Calculated properties

1. α-Cr: DFT (LDA) electronic density of states near the Fermi level (within about 0.2 eV) 0.695 states/eV per atom, average vF 5.470 10⁵ m/s
2. Ni2CuGa [P4/mmm]: DFT (PBEsol) electronic density of states near the Fermi level (within about 0.2 eV) 0.305 states/eV per atom, Voigt–Reuss–Hill shear modulus 84.30 GPa, aggregate Young's modulus Y (VRH) 220.6 GPa, elastic tensor component C11 277.0 GPa, elastic tensor component C12 130.5 GPa, elastic tensor component C13 167.7 GPa
3. RhAgNiAl5 [P3m1]: mBEEF electronic density of states near the Fermi level (within about 0.2 eV) 0.227 states/eV per atom
4. In3Al2N4Sb [R3m], at p = 3 GPa: DFT (r2SCAN) electronic density of states near the Fermi level (within about 0.2 eV) 0.120 states/eV per atom
5. PtCu5 [P2/m]: optB86b-vdW electronic density of states near the Fermi level (within about 0.2 eV) 0.314 states/eV per atom
6. Cs4PtO4 [C2/m], ε_biax = -3% in the (001) plane: DFT (r2SCAN) electronic density of states near the Fermi level (within about 0.2 eV) 1.124 states/eV per atom, strain energy per atom 10.56 meV/atom, mean biaxial stress (tension positive) -2.390 GPa
7. EuCd2P2 [P-3m1]: DFT (PBEsol) electronic density of states near the Fermi level (within about 0.2 eV) 0.436 states/eV per atom, degree of spin polarisation around EF 96.01 %, highest spin magnetic moment among all atomic sites 6.570 Bohr magnetons
8. CrFePt6 [P4/mmm], ε_biax = +0.8% in the (110) plane: DFT (PBEsol) electronic density of states near the Fermi level (within about 0.2 eV) 1.252 states/eV per atom, degree of spin polarisation around EF 27.99 %, highest spin magnetic moment among all atomic sites 3.252 Bohr magnetons, strain energy per atom 1.765 meV/atom, mean biaxial stress (tension positive) 2.505 GPa
9. Co5Ni3Ru2 [Amm2]: DFT (r2SCAN) electronic density of states near the Fermi level (within about 0.2 eV) 1.005 states/eV per atom, degree of spin polarisation around EF -34.30 %, highest spin magnetic moment among all atomic sites 1.920 Bohr magnetons
10. Ag2CuAl4 [R3m], ε_biax = -3% in the (0001) plane: DFT (r2SCAN) electronic density of states near the Fermi level (within about 0.2 eV) 0.268 states/eV per atom, mean biaxial stress (tension positive) -5.826 GPa
11. HfSnS4 [C2/m], ε_biax = +3% in the (100) plane: DFT (LDA) electronic density of states near the Fermi level (within about 0.2 eV) 0.128 states/eV per atom
12. Hf3B2N [P-3m1], cell parameters taken from Hf3C2N: DFT (r2SCAN) electronic density of states near the Fermi level (within about 0.2 eV) 0.221 states/eV per atom
13. WPd3Cu2 [P4/mmm], -2% biaxial strain in the (001) plane: HSE03 electronic density of states near the Fermi level (within about 0.2 eV) 0.443 states/eV per atom
14. PbO2 [C2/m]: DFT (PBEsol) electronic density of states near the Fermi level (within about 0.2 eV) 0.138 states/eV per atom
15. Mo2CrRhN [P4/mmm]: AM05+SOC electronic density of states near the Fermi level (within about 0.2 eV) 1.004 states/eV per atom, highest spin magnetic moment among all atomic sites 0.758 Bohr magnetons, maximum absolute site-resolved orbital moment m_orb 0.005 Bohr magnetons
16. Co4Al2Si3Ge [Cm], at 10 GPa: optPBE-vdW electronic density of states near the Fermi level (within about 0.2 eV) 0.293 states/eV per atom
17. Cr2Fe [Cmcm]: AM05 electronic density of states near the Fermi level (within about 0.2 eV) 1.094 states/eV per atom, degree of spin polarisation around EF 24.35 %, highest spin magnetic moment among all atomic sites 1.675 Bohr magnetons
18. Sc2Ru4GaZn [P4/mmm]: vdW-DF2 electronic density of states near the Fermi level (within about 0.2 eV) 1.239 states/eV per atom
19. CaMn2Sb2 [P-3m1], cell parameters taken from CaMn2Bi2: DFT (PBEsol) electronic density of states near the Fermi level (within about 0.2 eV) 1.183 states/eV per atom, degree of spin polarisation around EF -47.76 %, highest spin magnetic moment among all atomic sites 3.873 Bohr magnetons, magnetocrystalline anisotropy energy E_MCA (positive favors an easy axis) -0.141 meV/atom, magneto-crystalline anisotropy energy (MAE) per volume (positive values favour an easy axis) -0.851 MJ/m³, element-resolved orbital moment for the most magnetic element 0.035 Bohr magnetons [expt.: unstrained CaMn2Sb2 (trigonal CaAl2Si2-type, P-3m1): ordered moment 2.8 μB (for Mn, neutron diffraction)]
20. MgFePd6 [P4/mmm], ε_biax = +1% in the (001) plane: MVS electronic density of states near the Fermi level (within about 0.2 eV) 0.790 states/eV per atom, degree of spin polarisation around EF -31.02 %, highest spin magnetic moment among all atomic sites 3.482 Bohr magnetons
21. MnSiAl2 [I4/mmm]: PBEsol+SOC electronic density of states near the Fermi level (within about 0.2 eV) 0.533 states/eV per atom, highest spin magnetic moment among all atomic sites 2.188 Bohr magnetons, maximum absolute site-resolved orbital moment m_orb 0.003 Bohr magnetons
22. Cu2Al3 [P-3m1]: SCAN electronic density of states near the Fermi level (within about 0.2 eV) 0.236 states/eV per atom
23. KLaNbTiO6 [F-43m]: DFT (r2SCAN) electronic density of states near the Fermi level (within about 0.2 eV) 0.222 states/eV per atom
24. Cd2BiCl [R3m]: WC electronic density of states near the Fermi level (within about 0.2 eV) 0.209 states/eV per atom, average vF 4.384 10⁵ m/s